Compound & Symmetry & Case & Functional & Remark & Result & lab value \\
\hline
Co$_{3}$NiSi$_{4}$ & R3, No. 146 & - & PBE & - & energy of formation -0.6 eV per atom & - \\
CuFeO$_{7}$V$_{2}$ & C2, No. 5 & - & PBEsol & - & lattice constant a 6.355 Å; lattice constant b 8.325 Å; lattice constant c 5.020 Å; density 4.302 g/cm³; mean distance to the nearest neighbour 1.767 Å; β of the conventional cell 104.4 ° & - \\
NaCl-type gallium nitride & - & - & MACE-MPA-0 (machine-learned potential) & without LO-TO splitting & top optical phonon 137 cm⁻¹ & GaN (F-43m): highest zone-centre phonon 552 cm⁻¹ \\
rock-salt sodium bromide & Fm$\bar{3}$m, No. 225 & - & LAK & - & hole mass (harmonic mean over directions) 1.028 m_e & - \\
PtS & P42/mmc & +1.5% biaxial strain in the (100) plane & MACE-MPA-0 (machine-learned potential) & - & lowest optical phonon at the zone centre (negative if imaginary) 89.11 cm⁻¹ & - \\
MgZn5O6 & R3 & at 4 GPa & HSE06@PBE & - & calculated band gap 3.0 eV & - \\
Ag$_{3}$In$_{4}$ & I4/mmm, No. 139 & - & PBEsol & - & energy of formation 0.0 eV per atom & - \\
Ga$_{3}$PSb$_{2}$ & Imm2, No. 44 & - & LDA & - & calculated band gap 0.2 eV & - \\
rutile-type vanadium(II) fluoride & - & -1% biaxial strain in the (001) plane & PBE & - & volume 13 Å³ per atom & unstrained VF2 (P42/mnm): volume 12.44 Å³/atom (diffraction) \\
GaGeNd & P$\bar{6}$m2, No. 187 & - & MACE-MPA-0 (machine-learned potential) & not the ground state & energy of formation -0.7 eV per atom & - \\
MoSe$_{4}$W & P$\bar{6}$m2, No. 187 & +2% biaxial strain in the (0001) plane, other dimensions held & PBE+D3(BJ) & doubtful & mean electron mass 0.57 electron masses & - \\
cubic tungsten trioxide & - & - & B3LYP & - & calculated band gap 2.0 eV & WO3 (P21/c): band gap 2.76 eV \\
B$_{2}$NP & P3m1, No. 156 & - & PBEsol & - & energy of formation -0.3 eV per atom & - \\
Mn$_{2}$O$_{6}$TiZr & R3, No. 146 & - & PBE+U & - & calculated band gap 1.9 eV & - \\
Ga$_{3}$InO$_{6}$ & Cm, No. 8 & +2.4% uniaxial strain along [001] & PBE & doubtful: the differences between the cells may be largely numerical noise or rounding & hole mass (harmonic mean over directions) 3.485 m_e & - \\
BiSbTe$_{3}$ & R3m, No. 160 & - & PBE+D3(BJ) & - & volume 33 Å³ per atom & - \\
θ-Al2O3 & C2/m & +1% biaxial strain in the (001) plane & PET-MAD-S 1.6 (machine-learned potential) & - & volume 10 Å³ per atom & unstrained Al2O3 (C2/m): volume 9.37 Å³/atom (diffraction) \\
N$_{8}$Si$_{5}$Zr & R$\bar{3}$m, No. 166 & - & GFN1-xTB (tight binding) & - & volume 9 Å³ per atom & - \\
HfTi2Ta3N6 & Pmm2 & +0.75% uniaxial strain along [001] & PBE & - & volume 11 Å³ per atom & - \\
BiLi$_{2}$NbO$_{6}$ & R3, No. 146 & -1.6% uniaxial strain along [1-100] & PBEsol & - & energy relative to the unstrained cell 1.115 meV/atom; uniaxial stress, positive in tension -1.680 GPa & - \\
Ga$_{2}$InP$_{3}$ & C222, No. 21 & - & GFN1-xTB (tight binding) & - & lowest optical phonon at the zone centre (negative if imaginary) 66.71 cm⁻¹ & - \\
HfPtS$_{4}$ & P2/m, No. 10 & -1.2% biaxial strain in the (100) plane & PBE+D3(BJ) & - & lowest optical phonon at the zone centre (negative if imaginary) -86.31 cm⁻¹ & - \\
hexagonal-diamond germanium & - & - & PBEsol & - & volume 23 Å³ per atom & Ge (Fd-3m): volume 22.63 Å³/atom (298 K, diffraction) \\
CdHgSTe & P3m1, No. 156 & +0.8% biaxial strain in the (0001) plane & Stillinger-Weber (force field) & - & volume 29 Å³ per atom & - \\
F$_{2}$H$_{2}$InLi & R3m, No. 160 & - & PBE+D3(BJ) & - & mean electron mass 0.53 electron masses & - \\
Ag$_{2}$AsBa$_{2}$P & P$\bar{6}$m2, No. 187 & - & PBEsol & doubtful: the gap is so narrow that the bands may be crossed or inverted & calculated band gap 0.1 eV & - \\
laurite (ruthenium disulfide) & - & -4.5% uniaxial strain along [111], other dimensions held & PBE & - & mean electron mass 0.35 electron masses & - \\
Pd4Pt2Si3 & Amm2 & - & PBEsol & - & energy of formation -0.8 eV per atom & - \\
W2TeO9 & Cmmm & - & PBE & - & bulk modulus 165 GPa & - \\
Mn2NiLiSb2 & R3m & - & PET-OMat-S (machine-learned potential) & - & elastic constant C44 28.20 GPa; Poisson's ratio (Hill average) 0.310; longitudinal speed of sound in a polycrystal 4.133 km/s; transverse speed of sound in a polycrystal 2.168 km/s; elastic Debye temperature 274.8 K & - \\
AlGaN$_{2}$ & P3m1, No. 156 & +1% biaxial strain in the (0001) plane, other dimensions held & GW (G0W0@PBE) & - & calculated band gap 4.0 eV & - \\
N$_{3}$TiZr$_{2}$ & P2$_{1}$/m, No. 11 & +2% biaxial strain in the (010) plane & PW91 & - & density of states within about 0.4 eV of the Fermi level 0.378 states/eV per atom & - \\